DFT results

Crystal	Space group	System	Method	Remark	Result	observed
InGaS2	-	nanosheet, on the lattice of InGaSe2	r²SCAN	doubtful	E_vac − E_CBM 4.9 eV	-
rutile vanadium(IV) oxide	P42/mnm, tetragonal	-	LDA	-	density of states within about 0.2 eV of the Fermi energy 0.671 states/eV per atom; spin polarisation near the Fermi level 43.83 %; largest single-site spin moment (m_max) 0.833 μB	-
rutile-type manganous fluoride	-	on the lattice of FeF2	PBE	-	average nearest-neighbor distance ⟨d_NN⟩ 2.039 Å; ⟨d_NN⟩ (Mn site, 6-fold coordination) 2.098 Å	-
PtNiCu2Al4	Pmmm, orthorhombic	-	PET-OMat-S (machine-learned potential)	-	bulk elastic modulus 140 GPa	-
ZrIr4Al	F-43m, cubic	-	SevenNet-l3i5 (machine-learned potential)	-	polycrystalline shear modulus in the Voigt-Reuss-Hill approximation 55.79 GPa; Hill-averaged Young's modulus 156.5 GPa; elastic modulus C11 303.5 GPa; elastic modulus C12 250.5 GPa; elastic modulus C44 91.34 GPa	-
HfZrO4	R-3m	-	vdW-DF-cx	doubtful: it includes the strain energy of another functional's geometry	formation energy per atom -3.6 eV atom⁻¹	-
Ga4PBi2Sb	I-42m, tetragonal	-	PET-OMAD-S (machine-learned potential)	-	formation energy per atom -0.1 eV atom⁻¹	-
SnGe	P63mc	-	PBE	-	lowest zone-centre optic mode frequency (negative when imaginary) 37.79 cm^-1	-
In2ClBr	P4/mmm, tetragonal	-	PBE	doubtful	electron band mass 0.18 m_0	-
Ba2ZrTiO6	Fm-3m, cubic	started as Fm-3m	PBEsol	-	formation energy per atom -3.3 eV atom⁻¹	-
NiPS3	C2/m	+2% uniaxial strain along [100]	PBE+D3(BJ)	not the ground state	density of states within about 0.2 eV of the Fermi energy 0.287 states/eV per atom; spin polarisation near the Fermi level -2.90 %; largest single-site spin moment (m_max) 1.189 μB; strain energy 2.740 meV atom⁻¹; axial stress under uniaxial loading (tensile positive) 2.537 GPa	unstrained NiPS3 (monoclinic layered honeycomb, C2/m): ordered moment 1.05 μB (for Ni, quoted from earlier experiment)
Mg3Zn5O8	P3m1, trigonal	P3m1 order with 12% unlike pairs	r²SCAN	doubtful: it includes the strain energy of another functional's geometry	formation energy per atom -2.1 eV atom⁻¹	-
NiBi2S2Te2	-	sheet	LDA (VWN)	-	density of states within about 0.2 eV of the Fermi energy 0.688 states/eV per atom; spin polarisation near the Fermi level -10.26 %; largest single-site spin moment (m_max) 0.752 μB	-
alpha-trisilicon tetranitride	P31c, trigonal	+0.5% uniaxial strain along [1-100]	PBEsol	-	computed band gap E_g 4.5 eV	unstrained Si3N4 (P31c): optical gap 5.6 eV (powder, diffuse reflectance edge)
GeSi5N8	I-4	+3% biaxial strain in the (100) plane	GFN1-xTB (tight binding)	-	electron band mass 0.83 m_0	-
strontium nitride iodide (Sr2NI)	R-3m, rhombohedral	-	rSCAN	-	computed lowest direct band-gap energy E_dir 2.270 eV	-
Ba3C	P63/mcm	+1% biaxial strain in the (0001) plane	PBE	-	mean atomic volume 49 Å3/atom	-
GeHfO4	Cmmm, orthorhombic	-	WC	-	computed lowest direct band-gap energy E_dir 1.606 eV	-
HfVMo2N4	Pmm2, orthorhombic	on the lattice of HfZrMo2N4	PBEsol	-	density of states within about 0.2 eV of the Fermi energy 0.386 states/eV per atom	-
SnWO5	Pmc21	+2% uniaxial strain along [001], other dimensions held	r²SCAN	-	hole effective mass (harmonic mean over directions) 5.073 m_0; strain energy 0.715 meV atom⁻¹; axial stress under uniaxial loading (tensile positive) 0.699 GPa	-
Cs2TiGe3O9	P63/m, hexagonal	+0.75% biaxial strain in the (0001) plane	PBE	-	hole effective mass (harmonic mean over directions) 3.461 m_0; strain energy 0.425 meV atom⁻¹; mean in-plane normal stress in the tension-positive convention 0.797 GPa	-
B1 rubidium chloride	-	at 1 GPa	PET-OMat-S (machine-learned potential)	-	mean atomic volume 35 Å3/atom	RbCl (Fm-3m) at ambient pressure: volume 35.60 Å³/atom (diffraction)
BiSbSeTe2	-	sheet, +4% biaxial strain in its plane	r2SCAN+D3(BJ)	doubtful	ionization potential 5.5 eV	-
Pb3Pt2S4Se	Cm, monoclinic	-	HSEsol	-	computed band gap E_g 0.0 eV	-
barium aluminum tantalate (Ba2AlTaO6)	Fm-3m, cubic	-	PBEsol	-	formation energy per atom -3.1 eV atom⁻¹	-
K2Zn6O7	P42/mnm	-2.4% biaxial strain in the (001) plane, other dimensions held	r²SCAN	doubtful	hole effective mass (harmonic mean over directions) 1.421 m_0; strain energy 11.19 meV atom⁻¹	-
rock-salt RbH	Fm-3m	-	mBJ	-	computed lowest direct band-gap energy E_dir 5.472 eV	band gap 4.91 eV (powder, optical transmission)
KCaPbNbO6	F-43m, cubic	-	PBEsol	doubtful	hole effective mass (harmonic mean over directions) 1.421 m_0	-
ZnTeMoO6	-	sheet	r²SCAN	-	E_vac − E_CBM 4.8 eV	-
WC-type niobium(III) nitride	-	+2% biaxial strain in the (0001) plane, other dimensions held	PBEsol	without LO-TO splitting	highest phonon wavenumber at q = 0 (without LO–TO splitting) 511 cm^-1	-
LuCrO3	Pnma	-	LDA+U	not the ground state	net spin moment 0.6 Bohr magnetons per atom	-
LaLu2AlO6	Pmn21, orthorhombic	-	HSE06	-	computed lowest direct band-gap energy E_dir 5.206 eV	-